First-principles data

We ran DFT-r2SCAN on cubic LaAlO3 (Pm-3m) and found that its volume is 10.8 Å³/atom. As measured, it has a volume of 11.08 Å³/atom (diffraction).
When PdPtSi2 (Pmn21) (2 + 2 superlattice) is calculated with MACE-MPA-0 (machine-learned potential), the shear modulus (Hill average) is 65.41 GPa, the Young's modulus (Hill average) is 173.4 GPa, the Poisson's ratio (Hill average) is 0.326, the longitudinal speed of sound in a polycrystal is 5.053 km/s, the transverse speed of sound in a polycrystal is 2.569 km/s and the elastic Debye temperature is 347.7 K.
We ran DFT-PBEsol on Ba2TaSnO6 (P4/mmm) (1 + 1 superlattice) (remark: doubtful) and found that its density of states within about 0.4 eV of the Fermi level is 0.132 states/eV per atom.
We ran DFT (LDA) on ZrBr2Cl2 (P2) (superlattice with a 2 + 2 repeat) and found that its volume is 27.7 Å³/atom.
We ran PBE0@PBE on a sheet of Bi2Se2Te (two layers, parallel, Se over Bi) and found that its electron affinity is 4.26 eV.
We ran DFT-PBEsol on Cs2SnBr3Cl3 (R-3m) (superlattice with a 2 + 2 repeat) and found that its formation energy is -1.50 eV/atom.
When In2Ga2P2SbAs (Pmm2) (superlattice with a 3 + 3 repeat) is calculated with DFT-PBE, the density is 4.905 g/cm³, the mean distance to the nearest neighbour is 2.523 Å, the lattice constant a is 4.189 Å, the lattice constant b is 4.241 Å, the lattice constant c is 35.88 Å and the mean distance from As to its 4 nearest neighbours is 2.583 Å.
We ran WC on Ge2NbSiC2Sn2 (P3m1) (superlattice with a 2 + 2 repeat) (remark: doubtful: it includes the strain energy of another functional's geometry) and found that its formation energy is 0.54 eV/atom.
We ran DFT-PBE on ordered CdSe0.5Te0.5 (P3m1) and found that its formation energy is -0.52 eV/atom.
We ran PBE+D3(BJ) on Al2SbAs (P-4m2) (1 + 1 superlattice) and found that its hole mass (harmonic mean over directions) is 0.196 m_e, its shear modulus (Hill average) is 34.04 GPa, its Young's modulus (Hill average) is 86.44 GPa, its Poisson's ratio (Hill average) is 0.270, its Vickers hardness (empirical estimate) is 5.141 GPa and its longitudinal speed of sound in a polycrystal is 5.173 km/s.
When Li4Ag2BiSb (P-4m2) (superlattice with a 2 + 2 repeat) is calculated with DFT-PBEsol, the formation energy is -0.42 eV/atom.
When Pb4GeCSn2 (P-4m2) (superlattice with a 1 + 1 repeat) is calculated with DFT-PBEsol, the density is 7.711 g/cm³, the mean distance to the nearest neighbour is 2.650 Å, the lattice constant a is 4.322 Å, the lattice constant c is 13.27 Å, the mean distance from Ge to its 4 nearest neighbours is 2.721 Å and the mean distance from C to its 4 nearest neighbours is 2.440 Å.
When a freestanding sheet of zirconium monochloride is calculated with r2SCAN+rVV10, the work function is 3.77 eV.
We ran AM05 on CoNiGe4 (P4/mmm) (remark: doubtful: it includes the strain energy of another functional's geometry) and found that its formation energy is -0.16 eV/atom.
We ran DFT-PBEsol on LaScTa2O8 (Cm) and found that its mean distance from Ta to its 6 nearest neighbours is 1.987 Å.
When TaNb3BiAsP2 (Pmm2) (superlattice with a 1 + 1 repeat) is calculated with PET-OMAD-S (machine-learned potential), the volume is 17.7 Å³/atom.